First-principles data

Task: estimate the r²SCAN result for the (100) surface of ZrTiO4 (Pmn21) (7.8 Å film).
Answer: calculated band gap 4.33 eV
Experimentally, bulk ZrTiO4 (alloy, Pbcn) has a band gap of 3.65 eV (diffuse reflectance at room temperature).